crystal, symmetry, functional, volume [Å³/atom], measured
AlSO4F, #15, r2SCAN, 10.9, -
UPdAs2, P4/nmm, r2SCAN, 19.4, -
cubic zirconium vanadate, #205, r2SCAN, 17.7, -
layered perovskite Ta2SrLi2O7, #63, r2SCAN, 11.8, Ta2SrLi2O7 (I4/mmm): volume = 11.83 Å³/atom (diffraction)